First-principles data

HAlO2 [Pmn21]
functional: GGA-PBE
remark: without LO-TO splitting
ω_max(Γ): 2506 1/cm
observed: HAlO2 (boehmite, orthorhombic, Cmc21): highest zone-centre phonon 3290 cm⁻¹ (powder, 300 K, FTIR)

ScVAs2Br2 [Pm], +0.5% uniaxial strain along [010]
functional: PET-OMAD-S+D3(BJ) (machine-learned potential)
volume per atom: 20.9 Å^3/atom

HfPdSi [Pnma], at 10 gigapascals
functional: GGA-PBE
volume per atom: 15.4 Å^3/atom
observed: HfPdSi (Pnma) at ambient pressure: volume 16.05 Å³/atom (diffraction)

WReS2Se2 [P-6m2], at 6 gigapascals
functional: optB88-vdW
spin polarization near E_F: -11.18 %
maximum local spin moment: 0.396 Bohr magnetons

ordered W0.25Mo0.75Te2 [Pmm2]
functional: rev-vdW-DF2
remark: doubtful: two programs disagree under rev-vdW-DF2
directionally averaged hole effective mass (harmonic mean): 1.363 mₑ

PbHfO3 [P4mm]
functional: r²SCAN
ΔE relative to Pm-3m: -30.85 meV/atom

WVMo2O8 [Pmmm]
functional: SevenNet-0 (machine-learned potential)
remark: doubtful: it relaxed to a cell whose proportions differ from the given one's by over 8%
lowest zone-centre optic mode frequency (negative when imaginary): 72.28 1/cm

CsAuAgCl3 [Ama2]
functional: GGA-PBE
electron effective mass: 0.99 mₑ

CSi3O8 [P3m1]
functional: GGA-PBEsol
heat of formation: -2.28 eV/atom

YMnAl [P4/nmm]
functional: GGA-PBEsol
D(E) averaged from about 0.2 eV below to about 0.2 eV above E_F: 0.882 states/eV per atom
spin polarization near E_F: -39.07 %
G_Hill: 32.32 GPa
E_Hill: 85.36 GPa
C11: 136.4 GPa
C12: 51.56 GPa

Al2S3 [Cc]
functional: GGA-PBEsol
directionally averaged hole effective mass (harmonic mean): 1.397 mₑ

moschelite (HgI), uniaxial strain ∥ [100]: +1.5%, transverse dimensions constant
functional: LAK
remark: doubtful
directionally averaged hole effective mass (harmonic mean): 0.639 mₑ